Simulation summary

layered LiCoO2 [R-3m]
functional: a Pourbaix diagram (r2SCAN+U, with tabulated energies of ions and oxides)
maximum percentage of non-O, non-H atoms lost to dissolution or gas evolution at pH 14 from 0.6 to 1.5 V: 100 %
PBR based on oxygen-containing solid products at the largest decomposition driving force (pH 14, 0.6 to 1.5 V): 0.0
max. ΔG_pbx (pH 14, 0.6 to 1.5 V): 0.08 eV per atom